{"formula": "Al2As3B", "sg": "P3m1", "case": "at 3 GPa", "xc": "PBEsol", "remark": "without LO-TO splitting", "top zone-centre optical mode [cm-1]": 643}
{"formula": "open-framework silicon (Si24)", "measured": "Si (diamond cubic, Fd-3m): highest zone-centre phonon = 520 cm⁻¹ (single crystal, micro-Raman)", "xc": "PBEsol", "remark": "without LO-TO splitting", "top zone-centre optical mode [cm-1]": 528}
{"formula": "Au2HfTi", "sg": "P4mm", "xc": "PET-MAD-S 1.6 (machine-learned potential)", "remark": "without LO-TO splitting", "top zone-centre optical mode [cm-1]": 241}
{"formula": "Ni2Si2Yb", "sg": "I4/mmm", "case": "+0.75% biaxial strain in the (100) plane", "xc": "PBEsol", "remark": "without LO-TO splitting", "top zone-centre optical mode [cm-1]": 384}
{"formula": "BiFO2Pb", "sg": "P21/m", "case": "+0.75% uniaxial strain along [001]", "xc": "r2SCAN", "remark": "without LO-TO splitting", "top zone-centre optical mode [cm-1]": 485}
{"formula": "O8SiTiZr2", "sg": "Imm2", "xc": "PBEsol", "remark": "without LO-TO splitting", "top zone-centre optical mode [cm-1]": 824}
{"formula": "MoIrCuAl3", "sg": "P2/m", "xc": "PBEsol", "remark": "without LO-TO splitting", "top zone-centre optical mode [cm-1]": 393}
{"formula": "BaCF2O3Zn", "sg": "P63/m", "xc": "r2SCAN", "remark": "without LO-TO splitting", "top zone-centre optical mode [cm-1]": 1460}
{"formula": "Ge6HfTaTi", "sg": "P2", "case": "at 1.5 GPa", "xc": "PBEsol", "remark": "without LO-TO splitting", "top zone-centre optical mode [cm-1]": 283}
{"formula": "Ag3As4AuCa4", "sg": "Imm2", "case": "on the lattice of Ca4Ag3AuP4", "xc": "r2SCAN", "remark": "without LO-TO splitting", "top zone-centre optical mode [cm-1]": 255}
{"formula": "Hg2STe", "sg": "P-4m2", "case": "+1% biaxial strain in the (001) plane", "xc": "r2SCAN", "remark": "without LO-TO splitting", "top zone-centre optical mode [cm-1]": 204}
{"formula": "La2TiNbGe2", "sg": "P-4m2", "case": "+1% biaxial strain in the (001) plane", "xc": "HSE06", "remark": "without LO-TO splitting", "top zone-centre optical mode [cm-1]": 257}
{"formula": "HgP2", "sg": "P-3m1", "xc": "r²SCAN+rVV10", "remark": "without LO-TO splitting", "top zone-centre optical mode [cm-1]": 540}
{"formula": "BiLuO3", "sg": "R-3", "case": "at 2 GPa", "xc": "PBEsol", "remark": "without LO-TO splitting", "top zone-centre optical mode [cm-1]": 558}
{"formula": "GaNiTi", "sg": "P-62m", "case": "+1% biaxial strain in the (10-10) plane", "xc": "r2SCAN", "remark": "without LO-TO splitting", "top zone-centre optical mode [cm-1]": 271}
{"formula": "Ba6ZrSe5S3", "sg": "Fmm2", "xc": "r2SCAN", "remark": "without LO-TO splitting", "top zone-centre optical mode [cm-1]": 257}
{"formula": "β-molybdenum disilicide", "sg": "P6222", "measured": "MoSi2 (I4/mmm): highest zone-centre phonon = 440 cm⁻¹ (Raman scattering)", "xc": "PBEsol", "remark": "without LO-TO splitting", "top zone-centre optical mode [cm-1]": 417}
{"formula": "S3Se2TeZn6", "sg": "P31m", "xc": "Stillinger-Weber (force field)", "remark": "without LO-TO splitting", "top zone-centre optical mode [cm-1]": 436}
{"formula": "AgCu2Zn", "sg": "Pm", "xc": "PBEsol", "remark": "without LO-TO splitting", "top zone-centre optical mode [cm-1]": 229}
{"formula": "NaVCl3", "sg": "P63/mmc", "xc": "r2SCAN", "remark": "not the ground state; without LO-TO splitting", "top zone-centre optical mode [cm-1]": 350}
{"formula": "LiZn2ScO4", "sg": "I-42m", "xc": "r²SCAN+D3(BJ)", "remark": "without LO-TO splitting", "top zone-centre optical mode [cm-1]": 625}
{"formula": "Y3OsZn2", "sg": "P4/mmm", "xc": "PET-OMat-S (machine-learned potential)", "remark": "without LO-TO splitting", "top zone-centre optical mode [cm-1]": 199}
{"formula": "Sb2Se5Sn", "sg": "P1", "xc": "rVV10", "remark": "without LO-TO splitting", "top zone-centre optical mode [cm-1]": 224}
{"formula": "InS5ScTe", "sg": "P1", "xc": "HSE06", "remark": "without LO-TO splitting", "top zone-centre optical mode [cm-1]": 391}